Calculated properties

Compound & Symmetry & Case & experimental value & Method & Remark & Result \\
\hline
MgBaRb$_2$Sb$_2$ & P$\bar{4}$m2 & - & - & PBEsol & doubtful & static dielectric constant κ 18.5 \\
SnGe$_7$C$_4$ & P3m1 & - & - & PBEsol & without LO-TO splitting & ω$_{max}$(Γ) 662 cm⁻¹ \\
RhSrKH$_6$ & F$\bar{4}$3m & - & - & r2SCAN+D3(BJ)-ATM & - & average volume per atom 12.6 Å³ per atom \\
AuFeF$_6$ & R$\bar{3}$ & lattice fixed to that of RuAuF$_6$ & - & MACE-MPA-0 (machine-learned potential) & - & frequency of the lowest Γ-point optical mode (negative values denote imaginary frequencies) -82.92 cm⁻¹ \\
ZnCu$_2$SiS$_2$Se$_2$ & Fmm2 & - & - & PBEsol & - & calculated electronic band gap 0.78 eV \\
InCuSiGeO$_6$ & R3 & - & - & PBEsol & - & elastic tensor component C$_{33}$ 273.9 GPa; elastic tensor component C$_{44}$ 88.47 GPa; highest zone-center phonon frequency of the computed cell 720.2 cm⁻¹; mixing energy relative to CuInGe$_2$O$_6$ and CuInSi$_2$O$_6$ in the R3 structure 5.762 meV per atom; VRH Poisson's ratio 0.269; longitudinal sound speed in the polycrystalline material 7.013 km s⁻¹ \\
AgTi & P4/mmm & - & volume = 17.17 Å³/atom (diffraction) & LDA & - & average volume per atom 15.7 Å³ per atom \\
Ru$_4$Sr$_2$Ge$_2$AsP & Amm2 & (100) biaxial strain, ε = +2% & - & r2SCAN+rVV10 & - & calculated electronic band gap 0.00 eV \\
Bi$_4$YLa$_3$ & Cmmm & shear strain of +2.25% between the [100] and [001] directions & - & r²SCAN & - & frequency of the lowest Γ-point optical mode (negative values denote imaginary frequencies) 47.35 cm⁻¹ \\
AgCu & P6/mmm & - & - & SOGGA & - & frequency of the lowest Γ-point optical mode (negative values denote imaginary frequencies) -69.23 cm⁻¹ \\
cubic spinel In$_2$CdO$_4$ & - & (111) biaxial strain, ε = -1.2% & - & SOGGA11 & - & strain energy 3.229 meV per atom; mean in-plane stress (negative in compression) -2.570 GPa \\
V2S3Se & Pm & - & - & rVV10 & - & magnetic moment 0.23 μB/atom \\
NbV3Au4Al4 & C2/m & - & - & PBEsol & not the ground state & N(E) within ~0.4 eV of E$_F$ 0.883 states/eV per atom; spin polarisation near the Fermi level 21.48 %; highest zone-center phonon frequency of the computed cell 339.7 cm⁻¹; maximum spin magnetic moment on a single atom 1.604 μB; mixing energy relative to NbAuAl and VAuAl in the P63/mmc structure -2.098 meV per atom \\
ScLa2Zn3 & P4/mmm & - & - & PBEsol & - & heat of formation -0.29 eV atom⁻¹ \\
Ca$_2$Ge$_4$As$_3$P & Pm & - & - & SCAN+rVV10 & doubtful: it includes the strain energy of another functional's geometry & heat of formation -0.44 eV atom⁻¹ \\
CuSiSO$_2$ & Pmc2$_1$ & at a pressure of 4 GPa & - & r2SCAN+rVV10 & - & a 2.907 angstrom; unit-cell parameter b 5.828 angstrom; cell parameter along the c axis 7.643 angstrom; ρ 3.993 g/cm^3; avg. NN distance r$_{NN}$ 1.799 angstrom \\
AlInMgTe$_4$ & I$\bar{4}$ & -2% strain applied along the [100] axis & - & HSE06 & - & calculated electronic band gap 2.16 eV \\
Ba$_2$LuFeO$_6$ & Fm-3m, no. 225 & - & - & r²SCAN & not the ground state & heat of formation -2.74 eV atom⁻¹ \\
W$_3$TaHf$_4$Si$_4$ & I$\bar{4}$2m & (001) biaxial strain, ε = -2.25% & - & mTASK & doubtful & N(E) within ~0.4 eV of E$_F$ 0.375 states/eV per atom \\
VNiIrPt & Pmmm & - & - & MACE-MPA-0 (machine-learned potential) & - & heat of formation -0.39 eV atom⁻¹ \\
BiLi$_2$KS$_4$ & I$\bar{4}$2m & - & - & HSE06 & - & average volume per atom 25.0 Å³ per atom \\
AuLaSrSTe$_2$ & Cmcm & - & - & PET-OMAD-S+D3(BJ) (machine-learned potential) & - & heat of formation -1.39 eV atom⁻¹ \\
Ca2MgO3 & Immm & at 1.5 GPa & - & HSE06 & - & calculated electronic band gap 5.89 eV \\
Pd$_2$LaBaP$_2$ & P$\bar{3}$m1 & at a pressure of 6 GPa & - & HSEsol+SOC & - & N(E) within ~0.2 eV of E$_F$ 0.205 states/eV per atom \\
CuGa3As2Te2 & P-4m2 & -0.5% biaxial strain in the (110) plane & - & r²SCAN & - & a 4.119 angstrom; cell parameter along the c axis 11.71 angstrom; ρ 5.665 g/cm^3; avg. NN distance r$_{NN}$ 2.496 angstrom; minimum first-shell coordination distance d$_{min}$ of Cu 2.533 angstrom; first-shell Cu bond distance (max.) 2.533 angstrom \\
ZnMg$_5$Te$_6$ & P$\bar{3}$1m & -1% strain applied along the [0001] axis & - & PBEsol & - & average volume per atom 25.2 Å³ per atom \\
AlSiTe & R$\bar{3}$m & shear strain of +4.5% between the [1$\bar{1}$00] and [0001] directions & - & r2SCAN+rVV10 & without LO-TO splitting & ω$_{max}$(Γ) 488 cm⁻¹ \\
Ta$_3$S$_2$ & I4/mmm & - & - & rVV10 & - & heat of formation -0.66 eV atom⁻¹ \\
BP & Fm-3m & - & BP (F-43m): formation enthalpy = -115.5 kJ/mol (298 K, fluorine combustion calorimetry) & LDA & - & heat of formation 0.56 eV atom⁻¹ \\
AlNiAgTi & F$\bar{4}$3m & lattice fixed to that of TiRhNiAl & - & HSE12s & - & N(E) within ~0.2 eV of E$_F$ 0.364 states/eV per atom; spin polarisation near the Fermi level -18.24 %; maximum spin magnetic moment on a single atom 0.244 μB \\
Rh3Si & I4/mcm & - & - & r²SCAN & - & N(E) within ~0.2 eV of E$_F$ 0.785 states/eV per atom \\
SiS & Cmc21 & +1% biaxial strain in the (010) plane & - & rVV10 & - & average volume per atom 22.6 Å³ per atom \\